Calculated properties

formula  symmetry  case  experimental value  functional  remark  result
AgSbF6  R-3  at 3 GPa  AgSbF6 (Ia-3) at ambient pressure: volume 14.70 Å³/atom (diffraction)  HISS  -  volume per atom 14.7 A^3/atom
ordered Mg0.5Hg0.5Te  I-42d, tetragonal  -  -  r2SCAN  -  ΔEf -0.62 eV atom⁻¹
Sc3C2  R-3m, rhombohedral  using the Sc3N2 cell parameters  -  r2SCAN  without LO-TO splitting  highest phonon wavenumber at q = 0 (without LO–TO splitting) 676 cm⁻¹
K2CdBr4  C2/m, monoclinic  -  -  PBEsol  -  modulus of rigidity (Hill average) 7.91 GPa; polycrystalline Young's modulus (Hill) 20.12 GPa; Poisson's ratio (Voigt–Reuss–Hill average) 0.272; polycrystalline longitudinal elastic wave velocity vl 2.539 km/s; speed of sound (shear waves, polycrystal) 1.421 km/s; Debye temperature (elastic) 150.1 K
LaNbO4  P2/c, monoclinic  -  LaNbO4 (C2/c): optical gap 4.35 eV (from a fit that allows for excitons, at an unstated temperature, by diffuse reflectance, on a powder)  DD-r2SCANH  -  calculated electronic band gap 5.75 eV
LaPtSbO6  P312, trigonal  biaxial ε∥ = +0.8%, (0001) plane  -  PBEsol  -  strain energy per atom 1.336 meV/atom; mean in-plane normal stress in the tension-positive convention 1.933 GPa
AgCuCdSiS4  I-4, tetragonal  -  -  HSE06  -  calculated electronic band gap 2.12 eV
Hf2Ti2CN3  Pmm2  -  -  OFR2  -  calculated electronic band gap 0.00 eV
Mn2PdGe  P4/mmm, tetragonal  -  -  PBEsol  without LO-TO splitting  highest phonon wavenumber at q = 0 (without LO–TO splitting) 270 cm⁻¹
LaTeF  P-6m2  -  -  PBEsol  -  K0 77 GPa
Mn4Fe3Ni  P4/mmm, tetragonal  -  -  PBEsol  -  speed of sound (shear waves, polycrystal) 3.260 km/s; Debye temperature (elastic) 490.0 K
ZnAg6Al  P-6m2, hexagonal  -  -  r2SCAN  -  ρab (phonon-limited, 300 K) 8.145 μΩ cm; e-ph resistivity at 300 K (I ∥ c) 5.511 μΩ cm; electron-phonon coupling parameter 0.334; mean free path le of conduction electrons at 300 K 16.65 nm
LaAgIn5  P4/mmm, tetragonal  -  -  PBEsol+D3(BJ)  -  calculated electronic band gap 0.00 eV
ordered W0.5Mo0.5S1.75Se0.25  P3m1, trigonal  -  -  r2SCAN+D3(BJ)  without LO-TO splitting  highest phonon wavenumber at q = 0 (without LO–TO splitting) 472 cm⁻¹
ordered Mg0.25Hg0.75Te0.25Se0.75  Cm, monoclinic  -  -  r2SCAN  -  volume per atom 30.2 A^3/atom
NbMoN  P31m  -  -  HSE06  -  density of states within about 0.2 eV of the Fermi energy 0.427 states/eV per atom